1. GeS$_2$ (germanium disulfide) (No. 122), +1% biaxial strain in the (100) plane: LDA electron effective mass m* 0.69 m_0
2. HfZr$_6$N$_7$ (No. 166): OFR2 density of states within about 0.4 eV of the Fermi energy 0.335 states/eV per atom
3. KClF6 (R-3m): PET-MAD-S 1.6 (machine-learned potential) (remark: without LO-TO splitting) highest phonon wavenumber at q = 0 (without LO–TO splitting) 617 cm^-1
4. NaCd$_2$InS$_4$ (No. 121): PBEsol second-order elastic constant C$_{13}$ 44.07 GPa, second-order elastic constant C$_{33}$ 52.59 GPa, second-order elastic constant C$_{44}$ 20.05 GPa, VRH Poisson's ratio 0.377, polycrystalline longitudinal elastic wave velocity v$_l$ 4.070 km s⁻¹, speed of sound (shear waves, polycrystal) 1.808 km s⁻¹
5. Mg$_5$Y (No. 123): HSEsol density of states within about 0.2 eV of the Fermi energy 0.359 states/eV per atom
6. CoPtPd$_2$ (No. 25): r2SCAN density of states within about 0.2 eV of the Fermi energy 0.825 states/eV per atom, average Fermi velocity 3.917 10⁵ m/s, spin polarisation of the electronic states near the Fermi level -47.36 %, Voigt–Reuss–Hill shear modulus 65.00 GPa, E$_{Hill}$ 175.9 GPa, max. atomic spin moment m$_s$ 2.287 μ_B
7. Cu2TeBr6 (R-3): r2SCAN+D3(BJ) computed minimum direct band gap 1.441 eV
8. γ-Cu3Sn (Fm-3m), at 4 GPa: r2SCAN computed VBM–CBM gap 0.00 eV; vs measured: Cu3Sn (Cmcm) at ambient pressure: band gap 0 eV (metallic, no gap)
9. CoAg (P21/m): r2SCAN bulk elastic modulus 128 GPa
10. Sc$_5$GaP$_6$ (No. 123): r2SCAN density 3.554 g/cc, mean nearest-neighbour (NN) spacing 2.639 angstrom, lattice parameter a 3.733 angstrom, cell length c 16.11 angstrom, average of the 6 shortest interatomic distances from the P site 2.655 angstrom
11. BiInO$_3$ (bismuth indate) (No. 62): r2SCAN Debye temperature derived from elastic moduli 360.7 K
12. Pb$_3$SnSe$_2$Te$_2$ (No. 160): HSE06 computed minimum direct band gap 0.754 eV
13. MgZn$_3$S$_3$Se (No. 8): PBEsol volume 20.8 Å³ per atom
14. L10 TiRh: rSCAN average Fermi velocity 3.542 10⁵ m/s
15. Ti$_3$Ni$_3$Ge$_2$Si (No. 44): SevenNet-l3i5 (machine-learned potential) bulk elastic modulus 175 GPa
16. BaCa$_6$ (No. 148): HSE06 volume 47.0 Å³ per atom